C4H6NiS6 (P21/c): theory against experiment

Volume. Calculations give 14.41 Å³/atom with r²SCAN+rVV10. Experiment gives 15.35 Å³/atom (297 K, diffraction).